DFT results

Within GLLB-SC, trigonal HfSnS2Se2 (space group P3m1, no. 156) is found to have a computed Eg (direct) of 2.024 eV. Within HSE06@PBE, trigonal Na2Li2Se3O (space group P3m1, no. 156) is found to have a computed Eg (direct) of 1.140 eV. Within PBE0@PBE, orthorhombic sodium niobium oxide (space group Pna21, no. 33) is found to have a computed Eg (direct) of 5.370 eV. In experiments on NaNbO3 (Pbcm), the smallest direct gap is 4.45 eV (295 K, spectroscopic ellipsometry). tetragonal SnMgO2 (space group P4mm, no. 99) was studied in r2SCAN meta-GGA, where its computed Eg (direct) equals 2.389 eV. Within HSE06 hybrid DFT, ScGaN2 (space group P4/mmm) (-2.4% uniaxial strain along [100]) is found to have a computed Eg (direct) of 1.408 eV. monoclinic HfGe2SiO8 (space group Pm, no. 6) ((001)-plane biaxial strain: -0.8%) was studied in DFT (PBEsol), where its computed Eg (direct) equals 1.850 eV. Within HSE06 hybrid DFT, trigonal ordered TiSnS3.5Se0.5 (space group P3m1, no. 156) is found to have a computed Eg (direct) of 0.614 eV. Within GLLB-SC, trigonal ordered MoS0.25Se1.25Te0.5 (space group P3m1, no. 156) (P3m1-ordered, unlike-pair fraction 15%) is found to have a computed Eg (direct) of 0.676 eV.